{"compound": "Lu2AcCu3Si3", "space_group": "P-6m2", "method": "DFT (r2SCAN)", "volume [Å³/atom]": 19.1}
{"compound": "Tl3SbS4", "space_group": "I-43m", "method": "r2SCAN+rVV10", "volume [Å³/atom]": 28.2, "lab value": "Tl3SbS4 (P1): volume = 27.74 Å³/atom (diffraction)"}
{"compound": "ZnBeS2", "space_group": "Pmc21", "system": "no spin", "method": "r2SCAN+rVV10", "volume [Å³/atom]": 16.8}
{"compound": "Cu2CdI4", "space_group": "I-42m", "method": "r2SCAN+rVV10", "volume [Å³/atom]": 32.0}
{"compound": "Fe2CoNi", "space_group": "P4/mmm", "method": "DFT-PBE", "volume [Å³/atom]": 11.6}
{"compound": "Rh5AuAl4", "space_group": "P4/mmm", "method": "DFT (r2SCAN)", "volume [Å³/atom]": 13.7}
{"compound": "BaSbO3", "space_group": "Fm-3m", "method": "DFT (r2SCAN)", "volume [Å³/atom]": 15.3}
{"compound": "Ca2MgO2Br2", "space_group": "I4/mmm", "method": "r2SCAN+rVV10", "volume [Å³/atom]": 18.3}
{"compound": "BaPtGe", "space_group": "P2_13", "method": "r2SCAN+rVV10", "volume [Å³/atom]": 25.7, "lab value": "volume = 25.59 Å³/atom (diffraction)"}
{"compound": "Ba2Mo3RuP4", "space_group": "P4_2/mcm", "method": "DFT-PBE", "volume [Å³/atom]": 20.9}
{"compound": "orthorhombic gadolinium molybdate", "method": "DFT (r2SCAN)", "volume [Å³/atom]": 17.1, "lab value": "volume = 17.03 Å³/atom (diffraction)"}
{"compound": "TbMgNi2Sb2", "space_group": "P-4m2", "method": "DFT (r2SCAN)", "volume [Å³/atom]": 20.1}
{"compound": "Ba2P7Cl", "space_group": "P2_1/m", "method": "r2SCAN+rVV10", "volume [Å³/atom]": 25.2, "lab value": "volume = 25.27 Å³/atom (diffraction)"}
{"compound": "thorium nitride chloride", "space_group": "P4/nmm", "method": "DFT (r2SCAN)", "volume [Å³/atom]": 19.5}
{"compound": "LaInS2", "space_group": "R-3m", "method": "r2SCAN+rVV10", "volume [Å³/atom]": 28.5}
{"compound": "RbLaV2O7", "space_group": "P6_3/mmc", "method": "DFT (r2SCAN)", "volume [Å³/atom]": 21.7}